* FeNi$_{14}$Sb [P4/mmm, tetragonal]: r2SCAN + SOC magneto-crystalline anisotropy energy density K$_{MCA}$ 0.34 MJ/m³, magnetocrystalline anisotropy energy 0.029 meV per magnetic atom, anisotropy field B$_{a}$ 1.1 T, magnetic hardness parameter κ 0.85, BH_max limit 116 kJ/m³
* Hf$_{3}$Ni gate electrode on amorphous SiO$_{2}$: DFT-r2SCAN (remark: a learned potential made the glass; the effective work function missed its lab check) work of separation with slabs frozen at the interface geometry 2.741 J/m²
* Ge$_{3}$IrLa$_{2}$Ni$_{4}$ [P-4m2, tetragonal]: DFT-r2SCAN asymmetry parameter of the electric field gradient at La 0.38, zz component of the Ir electric-field-gradient tensor in its principal axis system 1.87 ×10²¹ V/m², asymmetry parameter of the electric field gradient at Ir 0.00
* Ge3TeSe2 [P21/m]: r2SCAN + SOC (remark: The undoped crystal's own electrons and holes change the coefficient by 10 μV/K or more up to 10¹⁸ per cm³ at 300 K, up to 10¹⁹ at 600 K and up to 10²⁰ at 900 K, and the second set's often at heavier doping and lower temperature too. Those values, of which some even have their sign reversed, hang on the gap, and on giving electrons and holes the same relaxation time. r2SCAN usually makes a gap too narrow. HSE06 gives these bands a gap of 0.42 eV) intrinsic S at T = 900 K along the principal axis with the second-largest σ -104 μV/K
* SrZn [Cmcm, orthorhombic]: DFT-r2SCAN calculated energy band gap 0.00 eV
* Ni$_{2}$In/InGaP$_{2}$(110) Schottky contact: DFT-r2SCAN interfacial energy 0.35 J/m²
* GaIrRuTa [I-4m2, tetragonal]: DFT-r2SCAN zz component of the Ir electric-field-gradient tensor in its principal axis system 11.7 ×10²¹ V/m², asymmetry parameter of the electric field gradient at Ir 0.00, magnitude of e²qQ/h at the Ir site 230 MHz, highest nuclear quadrupole resonance frequency of iridium 115 MHz
* HfZrCo [Ima2]: DFT-r2SCAN Θ$_{CW}$ -56 K
* Pca21 ZrO2(110) on Fm-3m PbSe(110): r2SCAN+rVV10 with HSE06 band edges (remark: this method missed its lab check) CBO (film relative to the substrate) 2.32 eV
* HgIn$_{2}$Y [P4/mmm, tetragonal]: DFT-r2SCAN zz component of the Hg electric-field-gradient tensor in its principal axis system 14.3 ×10²¹ V/m², asymmetry parameter of the electric field gradient at Hg 0.00, magnitude of e²qQ/h at the Hg site 134 MHz, highest nuclear quadrupole resonance frequency of mercury 67.0 MHz
* BaO$_{21}$V$_{8}$ [P-1, triclinic], substitutional Cl impurity at the O site, site 2i at 0.03 0.82 0.45, in the growth that favours it most: r2SCAN with HSE06 band edges (remark: further charges may be stable) defect formation energy with E$_{F}$ halfway between the VBM and CBM 0.40 eV
* AlY$_{2}$ [P6$_{3}$/mmc, hexagonal]: DFT-r2SCAN magnetic Curie temperature 63 K, magnetic ordering temperature in the mean-field approximation 130 K, Θ$_{CW}$ 130 K, magnon bandwidth W 216 meV
* Ba$_{2}$FeO$_{6}$Ti [Fm-3m, cubic]: r2SCAN + SOC m$_{orb}$(Fe) for M ∥ [1 1 −1] 0.013 μB, m$_{orb}$(Fe) for M ∥ [1 −1 0] 0.013 μB
* Ca$_{2}$Ge$_{2}$PtSi [Fmmm, orthorhombic]: DFT-r2SCAN asymmetry parameter of the electric field gradient at Si 0.18
* FeMgO$_{12}$P$_{4}$ [C2/c, monoclinic], at 300 K: r2SCAN+U κ$_{L}$ along a in a single 100 nm grain 1.9 W/m-K, intragranular κ$_{lat}$ along the b axis (grain size 100 nm) 2.4 W/m-K, single-grain lattice thermal conductivity κ$_{l}$ (c axis, 100 nm grain) 2.0 W/m-K
* CoFe$_{2}$Hf$_{3}$ [P4/mmm, tetragonal]: r2SCAN + SOC m$_{orb}$(Fe) for M ∥ b 0.007 μB, orbital moment μ$_{L}$ of Fe for spins parallel to the c axis 0.006 μB, orbital moment μ$_{L}$ of Co for spins parallel to the c axis 0.058 μB
* CuMnIn2Te4 [I-42m]: r2SCAN + SOC magneto-crystalline anisotropy energy density K$_{MCA}$ -0.11 MJ/m³, magnetocrystalline anisotropy energy -0.18 meV per magnetic atom
* lithium iridate [C2/c, monoclinic]: DFT-HSE06 calculated minimum direct energy gap 1.73 eV, bandgap calculated with spin–orbit coupling (SOC) 1.55 eV, calculated lowest direct bandgap including spin-orbit interaction 1.58 eV [lab value: Li2IrO3 (C2/m): band gap 0.34 eV (optical conductivity onset)]
* AlBaN$_{7}$O$_{2}$Si$_{5}$ [P1, triclinic]: DFT-r2SCAN u$_{rms}$(Ba) along a at 298 K 0.110 angstrom, square root of the b-axis mean-square displacement of Ba at 298 K 0.108 angstrom, u$_{rms}$,∥c(Ba, 298 K) 0.118 angstrom, u$_{rms}$(Al) along a at 298 K 0.057 angstrom, square root of the b-axis mean-square displacement of Al at 298 K 0.062 angstrom, u$_{rms}$,∥c(Al, 298 K) 0.058 angstrom
* C15 ScNi$_{2}$(111) on α-Ti$_{3}$SiC$_{2}$(0001): r2SCAN+rVV10 (remark: the work of separation missed its lab check) contact potential 0.07 eV
* F$_{8}$Hg$_{2}$Os [P-1, triclinic]: DFT-r2SCAN zz component of the Hg electric-field-gradient tensor in its principal axis system 21.6 ×10²¹ V/m², asymmetry parameter of the electric field gradient at Hg 0.40, magnitude of e²qQ/h at the Hg site 202 MHz, highest nuclear quadrupole resonance frequency of mercury 104 MHz, zz component of the Os electric-field-gradient tensor in its principal axis system 17.3 ×10²¹ V/m², asymmetry parameter of the electric field gradient at Os 0.56
* monoclinic hafnium oxide [P2$_{1}$/c, monoclinic], substitutional Ba impurity at the Hf site complexed with a substitutional C impurity at the O site: DFT-HSE06 magnetic moment (q = +1) 1 μB
* ZnTi2O2(PO4)2 [Fdd2]: DFT-r2SCAN 1D u$_{rms}$(Zn) at 0 K 0.048 angstrom, 1D u$_{rms}$(Ti) at 0 K 0.040 angstrom, 1D u$_{rms}$(P) at 0 K 0.041 angstrom, 1D u$_{rms}$(O) at 0 K 0.061 angstrom
* NiRhPdPt [I-4m2]: r2SCAN + SOC Pd orbital moment for magnetization along the a axis 0.018 μB, Pt orbital moment for magnetization along the a axis 0.126 μB
* La2MnAuN [P4/mmm]: r2SCAN + SOC orbital moment μ$_{L}$ of Mn for spins parallel to the c axis -0.021 μB, orbital moment μ$_{L}$ of Au for spins parallel to the c axis -0.004 μB, m$_{orb}$(Mn) for M ∥ [110] 0.006 μB
* CGeTi$_{2}$ MAX phase: r2SCAN0 enthalpy of formation -0.89 eV atom⁻¹
* CdGeO$_{5}$Pt [C2/c, monoclinic], substitutional Al impurity at the Ge site, in equilibrium with the phases into which the crystal would decompose: r2SCAN with HSE06 band edges formation energy (charge 0, Fermi level at VBM) 1.23 eV, formation energy (charge -1, Fermi level at VBM) 1.39 eV
* Na2Te2O5 [C2/c], Nb on Te's site, site 8f at 0.06 0.5 0.18, in the growth that favours it most: r2SCAN with HSE06 band edges formation energy (charge +1, Fermi level at VBM) 0.11 eV, formation energy (charge 0, Fermi level at VBM) 2.15 eV, formation energy (charge -1, Fermi level at VBM) 4.54 eV
* CoCsK$_{2}$O$_{2}$ [I4/mmm, tetragonal]: r2SCAN + SOC orbital moment μ$_{L}$ of Co for spins parallel to the c axis 0.015 μB, orbital moment μ$_{L}$ of O for spins parallel to the c axis -0.001 μB, m$_{orb}$(O) for M ∥ [110] 0.002 μB
* Ga$_{2}$IrMn$_{2}$Ni$_{3}$ [P-4m2, tetragonal]: DFT-r2SCAN 66 component of the elastic stiffness tensor in Voigt notation 16.1 GPa
* rocksalt yttrium antimonide [Fm-3m, cubic]: rev-vdW-DF2 c$_{12}$ 16.0 GPa, c$_{13}$ 16.0 GPa
* Sc8Fe2Ag [Imm2]: DFT-r2SCAN mean spins by Hirshfeld partitioning (Fe) 2.24 μB